Compound; Symmetry; Theory; Remark; Result; observed
MnTiTeO6; P-31c, No. 163; HSE06 hybrid DFT; -; "calculated E_g (direct) 3.31 eV; calculated band-gap energy (incl. SOC) 3.08 eV"; -
Fe2GaCl8; Cm, No. 8; r2SCAN+U+rVV10; -; calculated E_g (direct) 1.09 eV; -
matlockite (lead chlorofluoride); -; HSE06 hybrid DFT; -; "calculated E_g (direct) 4.57 eV; calculated band-gap energy (incl. SOC) 4.19 eV; calculated minimum vertical band gap in the presence of SOC 4.24 eV"; band gap = 5.2 eV (single crystal, reflection spectroscopy), optical gap = 4.59 eV (single crystal, transmission edge)
CsAgBiF6; P1, No. 1; HSE06 hybrid DFT; -; "calculated E_g (direct) 2.90 eV; calculated band-gap energy (incl. SOC) 2.80 eV"; -
K2PbVCl6; P-1, No. 2; HSE06 hybrid DFT; -; "calculated E_g (direct) 3.63 eV; calculated band-gap energy (incl. SOC) 2.91 eV"; -
SrCo2F6; P-31m, No. 162; HSE06 hybrid DFT; -; calculated E_g (direct) 5.08 eV; -
Ba2SnTe2S2; P21/m, No. 11; HSE06 hybrid DFT; -; "calculated E_g (direct) 1.74 eV; calculated band-gap energy (incl. SOC) 1.30 eV; calculated minimum vertical band gap in the presence of SOC 1.63 eV"; -
YCrUO6; P-31c, No. 163; r2SCAN+U; -; "calculated E_g (direct) 1.79 eV; calculated band-gap energy (incl. SOC) 1.61 eV"; -
PdSn(BO3)2; P-1; HSE06 hybrid DFT; -; "calculated E_g (direct) 3.15 eV; calculated band-gap energy (incl. SOC) 3.08 eV; calculated minimum vertical band gap in the presence of SOC 3.14 eV"; -
K6(SeO5)(SeO4); P41212; HSE06 hybrid DFT; -; "calculated E_g (direct) 3.75 eV; calculated band-gap energy (incl. SOC) 3.75 eV"; -
LiAsBr4; C2/c, No. 15; r2SCAN+rVV10; -; calculated E_g (direct) 2.86 eV; -
MoTeSe; P63mc, No. 186; HSE06 hybrid DFT; -; "calculated E_g (direct) 1.63 eV; calculated band-gap energy (incl. SOC) 1.12 eV; calculated minimum vertical band gap in the presence of SOC 1.50 eV"; -
CoGeTe; Pbca, No. 61; HSE06 hybrid DFT; -; "calculated E_g (direct) 0.88 eV; calculated band-gap energy (incl. SOC) 0.78 eV; calculated minimum vertical band gap in the presence of SOC 0.85 eV"; band gap = 0.6 eV (orthorhombic, approximate)
NaGeOsO5; C2/c; HSE06 hybrid DFT; -; calculated E_g (direct) 2.37 eV; -
NaBaAsS3; P21/c; r2SCAN+rVV10; -; calculated E_g (direct) 2.11 eV; -
Cu2AmO2(PO4)2; C2/m, No. 12; HSE06 hybrid DFT; -; calculated E_g (direct) 2.73 eV; -
CuCo4FeSe8; F-43m, No. 216; HSE06 hybrid DFT; -; calculated E_g (direct) 1.12 eV; -
K3MgV2F9; P-3m1; HSE06 hybrid DFT; -; calculated E_g (direct) 4.04 eV; -
CsCu(BF4)2; R-3; HSE06 hybrid DFT; -; "calculated E_g (direct) 4.30 eV; calculated band-gap energy (incl. SOC) 4.26 eV"; -
Zr2Ni2GaSb; I-42d, No. 122; r2SCAN meta-GGA; -; "calculated E_g (direct) 0.71 eV; calculated band-gap energy (incl. SOC) 0.71 eV"; -
Ba2EuB6O12; R-3, No. 148; HSE06 hybrid DFT; -; calculated E_g (direct) 2.21 eV; -
Li7NbO6; R3, No. 146; GW (G0W0 from r2SCAN); -; "calculated E_g (direct) 6.59 eV; QP weight at the VBM 0.77; Z factor at the conduction band edge 0.80; calculated band-gap energy (incl. SOC) 6.36 eV; calculated minimum vertical band gap in the presence of SOC 6.58 eV"; -
DyEr2In3Te6; C2/m, No. 12; HSE06 hybrid DFT; 4f levels left out; calculated E_g (direct) 0.84 eV; -
TlCoMnSe3; P21/m; HSE06 hybrid DFT; -; calculated E_g (direct) 1.05 eV; -